First-principles data

compound & symmetry & system & method & remark & result & observed \\
\hline
MnP-type NiGe & - & - & DFT (PBEsol) & - & volume 13 Å³/atom & volume = 13.40 Å³/atom (diffraction) \\
Sc$_{6}$Cr$_{2}$CN & Fm$\bar{3}$m & - & DFT (PBE) & - & magnetic moment 1.0 μB/atom & - \\
BaPCl & I4mm & lattice parameters set to CaPCl values & optB88-vdW & doubtful & density of states within about 0.2 eV of the Fermi level 0.400 states/eV per atom & - \\
SnSSe & Cc & uniaxial strain ∥ [010]: -0.8% & DFT (PBEsol) & doubtful & hole mass (harmonic mean over directions) 0.422 m_e & - \\
Co3Au & Pm-3m & +1.5% uniaxial strain along [111] & PET-OMat-S (machine-learned potential) & - & volume 13 Å³/atom & - \\
Sc2GaN3 & P-3m1 & -2.25% biaxial strain in the (0001) plane, other dimensions held & DFT (PBE) & - & calculated smallest direct gap 1.856 eV & - \\
Cd$_{2}$Zn$_{5}$S$_{6}$Se & R3m & - & DFT (PBE) & - & electron effective mass 0.13 m_e & - \\
SnGe$_{2}$Si$_{3}$N$_{8}$ & C2 & - & DFT-LDA & - & calculated band gap 2.3 eV & - \\
Co3Ni2Si10 & Immm & - & PET-OMat-S (machine-learned potential) & - & formation energy -0.4 eV/atom & - \\
HfZrN2 & P-6m2 & - & DFT (PBEsol) & doubtful & mean Fermi velocity 4.767 10⁵ m/s & - \\
Cs2CaV4O12 & P4/mmm & - & LDA+U & - & calculated band gap 2.5 eV & - \\
ordered Cd$_{0.5}$Hg$_{0.5}$O & P4/mmm & biaxially strained by +2.4% in the (001) plane & DFT (PBE) & - & lattice constant a 3.519 Å; lattice constant c 4.687 Å; density 9.870 g/cm³; mean distance to the nearest neighbour 2.344 Å; shortest distance from O to its first shell of neighbours 2.344 Å; longest distance from O to its first shell of neighbours 2.488 Å & - \\
rock-salt InP & Fm-3m & - & DFT-LDA & - & bulk modulus 89 GPa & bulk modulus = 130 GPa (NaCl, high-pressure phase, extrapolated to zero pressure, ADXD) \\
AlF$_{3}$ & R$\bar{3}$c & lattice parameters set to RhF$_{3}$ values & RPBE & - & calculated smallest direct gap 6.582 eV & unstrained AlF3 (R-3c): band gap = 11.0 eV (approximate value) \\
MgTe & P6$_{3}$/mmc & - & revPBE & - & calculated band gap 0.8 eV & MgTe (F-43m): band gap = 3.67 eV (2 K) \\
SrHfSb2Se2 & P4mm & on the lattice of SrHfSb2Te2 & DFT (PBE) & without LO-TO splitting & highest zone-center phonon 162 cm-1 & - \\
Li$_{3}$PO$_{4}$ & I4/mmm & - & SevenNet-0 (machine-learned potential) & - & elastic constant C44 100.6 GPa; Poisson's ratio (Hill average) 0.165; longitudinal speed of sound in a polycrystal 8.256 km/s; transverse speed of sound in a polycrystal 5.227 km/s; elastic Debye temperature 854.1 K & - \\
ordered Hf$_{0.75}$Zr$_{0.25}$Se$_{2}$ & C2/m & biaxially strained by +2% in the (100) plane, cell otherwise fixed & PBE+D3(BJ) & - & hole mass (harmonic mean over directions) 0.427 m_e; energy relative to the unstrained cell 8.064 meV/atom; mean in-plane stress, positive in tension 2.617 GPa & - \\
AlCu$_{2}$GaO$_{4}$ & P$\bar{3}$m1 & - & GW (G0W0@PBE) & - & calculated band gap 2.5 eV & CuAl0.5Ga0.5O2 (alloy, R-3m): band gap = 2.84 eV (optical absorption) \\
La$_{4}$MnFe$_{3}$O$_{12}$ & P$\bar{1}$ & - & PBE+U & - & magnetic moment 0.1 μB/atom & - \\
CuCl$_{2}$ & - & two-dimensional (2D) nanosheet & DFT (PBE) & - & largest spin moment on one atom 0.490 μB & - \\
TaVSe$_{5}$ & I4mm & - & DFT (PBE) & - & magnetic moment 0.1 μB/atom & - \\
NbSF$_{2}$ & P4/mmm & biaxially strained by -4.5% in the (001) plane & DFT (PBEsol) & - & lattice constant a 3.869 Å; lattice constant c 4.703 Å; density 3.843 g/cm³; mean distance to the nearest neighbour 2.039 Å; shortest distance from Nb to its first shell of neighbours 1.935 Å; longest distance from Nb to its first shell of neighbours 1.935 Å & - \\
TaSi$_{3}$C$_{2}$Ge$_{2}$ & P3m1 & - & PET-MAD-S 1.6 (machine-learned potential) & - & formation energy 0.2 eV/atom & - \\
NaLiSc$_{2}$Te$_{4}$ & P4/mmm & - & rev-vdW-DF2 & doubtful & density of states within about 0.2 eV of the Fermi level 0.190 states/eV per atom & - \\
KCuTiN₂ & P-4m2, tetragonal & - & DFT (PBE) & - & calculated band gap 1.2 eV & - \\
ordered GaP$_{0.6}$As$_{0.4}$ & R3m & biaxially strained by -1.5% in the (0001) plane & DFT (PBE) & - & lattice constant a 3.901 Å; lattice constant c 48.82 Å; density 4.579 g/cm³; mean distance to the nearest neighbour 2.396 Å; shortest distance from Ga to its first shell of neighbours 2.380 Å; longest distance from Ga to its first shell of neighbours 2.480 Å & - \\
Zr$_{2}$Ti$_{2}$CN$_{3}$ & R$\bar{3}$m & biaxially strained by -0.75% in the (0001) plane & r2SCAN meta-GGA & - & strain normal to the (0001) plane 0.524 % & - \\
AuPdSn2 & P-3m1 & - & DFT (PBE) & - & formation energy -0.4 eV/atom & - \\
WNiCuAl & P4mm & lattice parameters set to TiNiCuAl values & DFT (PBE) & - & resistivity times mean free path, ρλ (in the basal plane) 8.453 10⁻¹⁶ Ω m²; resistivity times mean free path, ρλ (along c) 12.40 10⁻¹⁶ Ω m² & - \\
SrCaSn2O6 & P4/mmm & on the lattice of SrCaTi2O6 & DFT (PBE) & - & mean distance to the nearest neighbour 2.117 Å; mean distance from the Sn site to its 6 nearest neighbours 1.957 Å & - \\
Mg3Cd4SeTe6 & Cm & +2% biaxial strain in the (001) plane & PET-OMat-S (machine-learned potential) & - & volume 35 Å³/atom & - \\